Calculations on the (001) face of orthorhombic O5Ti3 (Cmcm) (5.0-Å-thick slab) with r²SCAN (remark: doubtful: it includes the strain energy of another functional's geometry) yield a surface energy of 1.08 J m⁻².
With PET-MAD-S 1.6 (machine-learned potential), we obtain for the (100) face of orthorhombic MoN2Ti3 (Imm2) (4.2-Å-thick slab) a surface energy of 2.08 J m⁻².
With GGA-PBE, we obtain for the (010) face of orthorhombic MoSi6W2 (Fmmm) (7.9-Å-thick slab) a nearest-neighbor distance averaged over all atoms of 2.549 Å, a slab thickness between the outermost nuclei of 6.362 Å and a min. internuclear distance of 2.534 Å.
With GGA-PBEsol, we obtain for the (110) face of zinc-blende GeSi (H-passivated thin film, t = 5.9 Å) a surface energy γ relative to the bulk crystal and gas-phase H2 of 0.239 J m⁻².
With PET-OMAD-S (machine-learned potential), we obtain for rhombohedral S3SeSn2 (R-3m) an average volume per atom of 23.7 Å3/atom.
Calculations on the (11-20) face of hexagonal CuRh (P-6m2) (8.0-Å-thick slab) with GGA-PBE yield a nearest-neighbor distance averaged over all atoms of 2.531 Å, a slab thickness between the outermost nuclei of 6.541 Å and a min. internuclear distance of 2.495 Å.
Calculations on a two-dimensional crystal of rhombohedral InSbTe3 (R3m) (1L) with optB88-vdW yield a calculated minimum vertical band gap of 1.044 eV.
Calculations on a neutral Sc-on-Zn antisite in InScZnO4 (R3m) (28-atom cell, from the pure elements) with r²SCAN yield an E_form of -3.76 eV.
With PET-OMat-S+D3(BJ) (machine-learned potential), we obtain for the V_P[0] defect in orthorhombic CuIInP (I2_12_12_1) (32-atom simulation cell, with respect to the elemental phases) an E_form of 1.06 eV.
Calculations on the V_O[0] defect (site 3 of 4) in rhombohedral Be5O4S (R3m) (40-atom simulation cell, with respect to the elemental phases) with WC (remark: doubtful: it includes the strain energy of another functional's geometry) yield an E_form of 7.29 eV.
Calculations on a neutral O interstitial in SnPtS2Se2 (P3m1) (24-atom cell, from the pure elements) with r²SCAN+D3(BJ)-ATM yield an E_form of -0.84 eV.
Calculations on orthorhombic Au3Na4Pb4Pd (C222) with PET-OMat-S (machine-learned potential) yield a bulk modulus B_0 of 42 GPa.
With GGA-PBEsol, we obtain for tetragonal CNTi2 (P4/mmm) a formation energy from the elements of -1.47 eV atom⁻¹.
Calculations on the Pb_Y defect in tetragonal GaN2Y (P-4m2) (on 1 of 8 sublattice sites) with GGA-PBEsol yield an a-axis lattice constant of 3.452 Å, a unit-cell edge length c of 4.867 Å, a ⟨d_NN⟩ (dopant site, 4-fold coordination) of 2.238 Å and a relative change in volume per atom of 0.402 %.
With GGA-PBEsol, we obtain for monoclinic Cd3SSeTe2Zn (Cm) a density ρ of 5.598 g/cm³, a nearest-neighbor distance averaged over all atoms of 2.521 Å, an a-axis lattice constant of 8.612 Å, a unit-cell parameter b of 8.700 Å, a unit-cell edge length c of 6.088 Å and a lattice parameter β (conventional cell) of 90.19 deg.
Calculations on the (11-20) face of rhombohedral SSeZn2 (R3m) (4.0-Å-thick slab) with HSE06@PBE yield an EA of 3.11 eV.
Calculations on the (100) face of tetragonal Cl5Li2Lu (I4/m) (12.1-Å-thick slab) with LDA yield a surface energy of 0.54 J m⁻².
With r²SCAN, we obtain for a (100) thin film of AlMnY (≈10-Å-thick layer with the outermost Al substituted by Pb, indices in the ordered crystal's lattice basis) (remark: doubtful) a workfunction of 3.77 eV.
With GGA-PBEsol, we obtain for cubic CsI6PtRb (F-43m) (remark: doubtful: the gap is so narrow that the bands may be inverted) an orientationally averaged effective hole mass (harmonic average) of 0.742 m0.
Calculations on a two-dimensional crystal of trigonal Ga2SeTe (P-3m1) (4L) with HSE06@PBE yield a calculated VBM–CBM gap of 1.29 eV. When GaTe0.5Se0.5 (alloy, monoclinic, C2/m) is measured, the band gap is 1.8 eV (nanostructure, photoluminescence).
Calculations on the Ge_P defect in rhombohedral Al5As4P (R3m) (on 1 of 4 sublattice sites) with MACE-MPA-0 (machine-learned potential) yield a ΔE_sub of 1.67 eV.
Calculations on the Cl_S defect in rhombohedral Cd2SSe (R-3m) (on 1 of 7 sublattice sites) with GGA-PBEsol yield a ΔE_sub of -0.93 eV.
With GGA-PBE, we obtain for the (110) surface of L10 NiPd (P4/mmm) (9.6 Å film) a magnetization M of 0.58 μB/atom.
Calculations on monoclinic H4K2NP (Pm) with GGA-PBEsol (remark: doubtful) yield an orientationally averaged effective hole mass (harmonic average) of 2.704 m0.
With SevenNet-0 (machine-learned potential), we obtain for BaSrTi2O6 (Fm-3m) (remark: doubtful: the cell and its end members may not have kept one structure) a mixing enthalpy with respect to Pm-3m SrTiO3 and Pm-3m BaTiO3 of 7.838 meV atom⁻¹.
With GGA-PBE, we obtain for the (11-20) surface of GaAlAs2 (P3m1) (6.1 Å film) an ionization potential (IP) of 5.38 eV.
Calculations on a two-dimensional crystal of rhombohedral SSe3Ta2 (R3m) (2L) with PBE+D3(BJ) yield a nearest-neighbor distance averaged over all atoms of 2.536 Å, a vertical height h between the lowest and highest atoms of 9.597 Å and an average layer-to-layer distance of 6.227 Å.
Calculations on orthorhombic CGeSi2 (Pmn2_1) with PET-OMat-S (machine-learned potential) yield an average volume per atom of 15.1 Å3/atom.
Calculations on Bi substituting for Si (next to 8 Ni and 3 Pt) in Pt3Ni5Si4 (P3m1) (8.33% Bi) with GGA-PBEsol yield an a-axis lattice constant of 3.912 Å, a unit-cell edge length c of 11.68 Å, a ⟨d_NN⟩ (dopant site, 11-fold coordination) of 2.750 Å and a relative change in volume per atom of 4.997 %.
Calculations on the Br_S defect in orthorhombic Mg3SSeTe (Imm2) (on 1 of 5 sublattice sites) with r²SCAN yield an a-axis lattice constant of 4.312 Å, a unit-cell parameter b of 4.323 Å, a unit-cell edge length c of 17.92 Å, a ⟨d_NN⟩ (dopant site, 4-fold coordination) of 2.806 Å and a relative change in volume per atom of 2.540 %.
Calculations on the (10-10) face of hexagonal NTa (P-62m) (7.5-Å-thick slab) with GGA-PBEsol yield a workfunction of 4.38 eV. Experiment gives NTa (phase not stated) a work function of 4.3 eV (film, approximate, gate metal).
Calculations on trigonal CdS2Se2Zn3 (P3m1) with GGA-PBEsol yield an a-axis lattice constant of 3.942 Å and a unit-cell edge length c of 13.13 Å.